GeO2 (space group No. 15) was studied in PBE (remark: doubtful), where its mean nearest-neighbour distance equals 1.766 Å and its average distance from the Ge site to its 4 nearest neighbors equals 1.774 Å. CuAu-ordered In0.5Ga0.5Sb (-2% biaxial strain in the (001) plane) was studied in PBEsol, where its out-of-plane strain normal to (001) equals 1.990 %. Within r2SCAN, TiNbGe2 (space group No. 65) (at 10 GPa) is found to have a unit-cell parameter a of 3.586 Å, a b lattice parameter of 4.587 Å, a unit-cell parameter c of 7.483 Å, a mass per unit volume of 7.718 g/cm3, a mean nearest-neighbour distance of 2.570 Å and a min. Ti–1NN distance of 2.549 Å. Within MACE-MPA-0 (machine-learned potential), MnFe2Co (space group No. 187) is found to have a B0 of 152 GPa. Au3NiSn4 (space group No. 164) was studied in rSCAN, where its density of electronic states g(E) within roughly 0.2 eV on either side of the Fermi level equals 0.325 states/eV per atom. Within r2SCAN, fluorite-type CoSi2 is found to have a ΔEf of -0.40 eV atom⁻¹. When it is measured, the formation enthalpy is -24.6 kcal/mol (298 K). ordered Ta0.5Nb0.5Ir (space group No. 123) was studied in r2SCAN, where its density of electronic states g(E) within roughly 0.2 eV on either side of the Fermi level equals 0.758 states/eV per atom. A nanosheet of SnBiSbSe4 was studied in LAK, where its calculated minimum vertical band gap equals 1.218 eV. Hf3NbO8 (space group No. 115) (+1% biaxial strain in the (001) plane) was studied in PBE, where its unit-cell parameter a equals 3.632 Å, its unit-cell parameter c equals 10.39 Å, its mass per unit volume equals 9.170 g/cm3, its mean nearest-neighbour distance equals 2.072 Å, its min. Hf–1NN distance equals 2.078 Å and its longest Hf bond length in the first coordination shell equals 2.078 Å. Within PBEsol, K2S3 (space group No. 36) (-1.5% biaxial strain in the (001) plane) is found to have a min. optical phonon freq. at Γ (imag. as negative) of 61.82 cm^-1. Within PBEsol, HfLiGe (space group I4/mmm) is found to have a ΔEf of -0.56 eV atom⁻¹. PdNi3In2 (space group No. 187) (-1% biaxial strain in the (0001) plane) was studied in PBEsol, where its out-of-plane strain normal to (0001) equals 0.677 %. Within PBE0@PBE, AlB3N2As2 (space group No. 25) (remark: doubtful: the k-points may have missed a band edge, or a crossing of bands) is found to have a calculated band gap of 1.70 eV. Within PBE, a nanosheet of ordered W0.5Mo0.5Te2 is found to have a calculated minimum vertical band gap of 1.068 eV. wurtzite GaAs (space group No. 186) was studied in MACE-MPA-0 (machine-learned potential), where its V/N equals 23.7 A^3/atom. When GaAs (F-43m) is measured, the volume is 22.59 Å³/atom (diffraction). Within PET-OMAD-S (machine-learned potential), Sr3ZrTi2O9 (space group No. 164) (+1.5% biaxial strain in the (11-20) plane, other dimensions held) is found to have an energy difference ΔE with respect to the unstrained lattice of 6.611 meV per atom and an average in-plane stress (tensile positive) of 5.448 GPa.